Simulation summary

According to PBEsol on HSE06 bands + spin-orbit coupling, K2Te in Fm-3m, cubic (3 GPa) has an electron mobility at 300 K (mean over directions) of 100.6 cm²/(V s).

At the PBEsol on HSE06 bands + spin-orbit coupling level, InP ([111] axis strained uniaxially by +1%) shows an electron mobility at 300 K (mean over directions) of 3796 cm²/(V s), an electron mobility at 300 K (along the stress) of 3891 cm²/(V s), an electron mobility at 300 K (across the stress, on average) of 3748 cm²/(V s), a hole mobility at 300 K (mean over directions) of 195.3 cm²/(V s), a hole mobility at 300 K (along the stress) of 96.47 cm²/(V s) and a hole mobility at 300 K (across the stress, on average) of 244.8 cm²/(V s). In the lab, unstrained InP (F-43m) shows a hole mobility of 200 cm²/(V s) (300 K, handbook's upper value for pure samples). In the lab, unstrained InP (sphalerite, F-43m) shows an electron mobility of 4600 cm²/(V s) (298 K).

At the PBEsol on HSE06 bands + spin-orbit coupling level, BN in F-43m shows an electron mobility at 300 K (mean over directions) of 1143 cm²/(V s), an electron mobility at 300 K (in the strained plane, on average) of 1143 cm²/(V s), an electron mobility at 300 K (normal to the strained plane) of 1143 cm²/(V s), a hole mobility at 300 K (mean over directions) of 343.6 cm²/(V s), a hole mobility at 300 K (in the strained plane, on average) of 343.6 cm²/(V s) and a hole mobility at 300 K (normal to the strained plane) of 343.6 cm²/(V s). In experiments on BN (F-43m), the electron mobility is 200 cm²/(V s) (zincblende, n-type, highest achieved, donor density 6e16 cm-3) and the hole mobility is 500 cm²/(V s) (cubic, 300 K).

At the PBEsol on HSE06 bands + spin-orbit coupling level, GaAlN2 in P3m1 shows an electron mobility at 300 K (mean over directions) of 1070 cm²/(V s), an electron mobility at 300 K (in the basal plane) of 1150 cm²/(V s), an electron mobility at 300 K (along c) of 910.0 cm²/(V s), an electron mobility at 300 K (in the strained plane, on average) of 1030 cm²/(V s), an electron mobility at 300 K (normal to the strained plane) of 1150 cm²/(V s) and a hole mobility at 300 K (mean over directions) of 40.77 cm²/(V s). When Al0.5Ga0.5N (alloy, P63mc) is measured, the electron mobility is 74 cm²/(V s) (film, 4.4e+18 carriers per cm³, n-type, Si-In co-doped). When Al0.5Ga0.5N (alloy, wurtzite, P63mc) is measured, the hole mobility is 2.7 cm²/(V s) (film, 2.2e+17 carriers per cm³, p-type, Mg-doped, on AlN/sapphire template).

According to PBEsol on HSE06 bands + spin-orbit coupling, AlSb (0.5 GPa) has an electron mobility at 300 K (mean over directions) of 344.7 cm²/(V s) and a hole mobility at 300 K (mean over directions) of 475.8 cm²/(V s). Measurements on AlSb (F-43m) at ambient pressure find an electron mobility of 200 cm²/(V s) (295 K, Hall mobility) and a hole mobility of 420 cm²/(V s) (300 K, pure).

According to PBEsol on HSE06 bands + spin-orbit coupling, zinc-blende ZnO has an electron mobility at 300 K (mean over directions) of 308.6 cm²/(V s). In experiments on ZnO (adamantine, P63mc), the electron mobility is 200 cm²/(V s) (300 K, Hall mobility).

According to PBEsol on HSE06 bands + spin-orbit coupling, GaBP2 in R3m, rhombohedral has an electron mobility at 300 K (mean over directions) of 487.9 cm²/(V s), an electron mobility at 300 K (in the basal plane) of 454.4 cm²/(V s), an electron mobility at 300 K (along c) of 554.8 cm²/(V s), a hole mobility at 300 K (mean over directions) of 566.6 cm²/(V s), a hole mobility at 300 K (in the basal plane) of 725.5 cm²/(V s) and a hole mobility at 300 K (along c) of 249.0 cm²/(V s).

At the PBEsol on HSE06 bands + spin-orbit coupling level, Al2GaBN4 in I-42m, tetragonal (-0.8% equibiaxial strain in (100)) shows an electron mobility at 300 K (mean over directions) of 623.1 cm²/(V s), an electron mobility at 300 K (in the strained plane, on average) of 565.1 cm²/(V s), an electron mobility at 300 K (normal to the strained plane) of 739.1 cm²/(V s), a hole mobility at 300 K (mean over directions) of 60.14 cm²/(V s), a hole mobility at 300 K (in the strained plane, on average) of 63.93 cm²/(V s) and a hole mobility at 300 K (normal to the strained plane) of 52.55 cm²/(V s).